DFT results

According to HSE06@PBE, ordered BaZr0.5Hf0.5O3 (space group P4/mmm) (optimization started from an orthorhombic Pmmm cell) has a calculated band gap of 5.09 eV.
According to LDA, ordered TaW0.5Mo0.5Se4 (space group P3m1) (uniaxially strained by -1.5% along [11-20]) has a calculated band gap of 0.00 eV.
At the PBEsol level, anatase TiO2 (space group I41/amd) (-0.5% uniaxial strain along [110]) shows a calculated band gap of 2.05 eV. When unstrained TiO2 (anatase, I41/amd) is measured, the band gap is 3.2 eV (bulk value).
At the GLLB-SC level, Be2ZnF6 (beryllium zinc fluoride) (space group C222) shows a calculated band gap of 10.88 eV.
At the GW (G0W0@PBE) level, antifluorite magnesium silicide shows a calculated band gap of 0.57 eV. In the lab, Mg2Si (Fm-3m) shows a band gap of 0.77 eV (antifluorite, 0 K).
At the vdW-DF-cx level, TiSn3S3Se5 (space group P3m1) shows a calculated band gap of 0.21 eV.
At the PBE level, La2ScBiO6 (lanthanum scandium bismuth oxide) (space group Fm-3m) shows a calculated band gap of 0.00 eV.
According to GFN1-xTB (tight binding), ordered Si1.5Ge0.5C (space group Cm) (+1.5% biaxial strain in (001), no Poisson relaxation) has a calculated band gap of 0.69 eV.
At the HSE06 level, ordered Cs0.5Na1.5S (space group C2/m) shows a calculated band gap of 2.93 eV.
At the HSE06 level, GaAl2BN4 (space group Pm) shows a calculated band gap of 4.52 eV.
According to HSE06, the Li-Cd-Bi compound LiCdBi (space group F-43m) has a calculated band gap of 0.00 eV.
At the PBEsol level, Ir2AlSi2 (space group P-3m1) shows a calculated band gap of 0.00 eV.
According to PBEsol, the Co-Rh compound CoRh (space group P3m1) (cell parameters taken from CoFe) has a calculated band gap of 0.00 eV.
At the PBE0@PBE level, SnSiS4 (space group I-4) shows a calculated band gap of 3.91 eV.
According to HSE06, a sheet of ordered AlSe0.5S0.5 has a calculated band gap of 2.87 eV.
According to LAK, ordered AlIn0.5Ga0.5O3 (space group R3) (at 6 GPa) has a calculated band gap of 4.31 eV.
At the HSE06 level, ScPtSb (space group F-43m) (on the lattice of ScNiSb) shows a calculated band gap of 1.11 eV.
According to PBE, ordered In0.375Ga0.5Al0.125As (space group Pm) has a calculated band gap of 0.00 eV.
At the PBEsol level, PNbSb2O10 (space group Pm) shows a calculated band gap of 0.00 eV.
At the PBEsol level, LiCuS (space group P4/nmm) shows a calculated band gap of 1.19 eV. Experiment gives LiCuS (phase not stated) an optical gap of 2.5 eV (assuming forbidden direct transition, sputtered film, optical transmission and reflection).
According to TPSS, CsP4F13 (space group I-4) has a calculated band gap of 4.93 eV.
At the LDA level, Zn7S6Se (space group Imm2) shows a calculated band gap of 2.04 eV.
According to PBE0@PBE, AlGa3O6 (space group Cm) has a calculated band gap of 5.21 eV. In experiments on Al0.5Ga1.5O3 (alloy, monoclinic beta, C2/m), the band gap is 5.15 eV (film, XPS energy loss onset).
According to optB88-vdW, Pb2SnNbO6 (lead tin niobium oxide) (space group P4/mmm) has a calculated band gap of 0.00 eV.